Calculated properties

When Ba2CoCuN2 in Pmmm is calculated with r2SCAN meta-GGA, the net moment is 0.01 μB per atom.
We ran PBEsol+SOC on rock-salt CoO (-1.6% biaxial strain parallel to (110)) (remark: not the ground state) and found that its net moment is 1.34 μB per atom.
When Zr3VO in Cmcm (spins alternating (001) planes) is calculated with HSE06 hybrid DFT, the net moment is 0.00 μB per atom.
When Sc2Ni9Ga in P4/mmm (+2.4% biaxial strain in the (001) plane) is calculated with r2SCAN meta-GGA, the net moment is 0.18 μB per atom.
We ran DFT (PBEsol) on cubic Laves phase EuRh2 (-2.4% biaxial strain parallel to (001)) and found that its net moment is 2.10 μB per atom.
We ran PBEsol+U on NiPtF6 in R-3 and found that its net moment is 0.25 μB per atom. When NiPtF6 (R-3) is measured, the saturation moment per atom is 0.136 μB (LiSbF6 type, 4.2 K, magnetization vs 1/H).
We ran r2SCAN meta-GGA on RuCo3NiAg3 in P1 (P1 atomic arrangement with 43% mixed pairs) (remark: doubtful: it relaxed to a cell whose proportions differ from the given one's by over 8%) and found that its net moment is 1.04 μB per atom.
When MnCo2Ge in Fm-3m (-1.6% biaxial strain in the (001) plane) is calculated with r2SCAN meta-GGA, the net moment is 1.25 μB per atom. As measured, unstrained MnCo2Ge (Fm-3m) has a saturation moment per atom of 1.232 μB.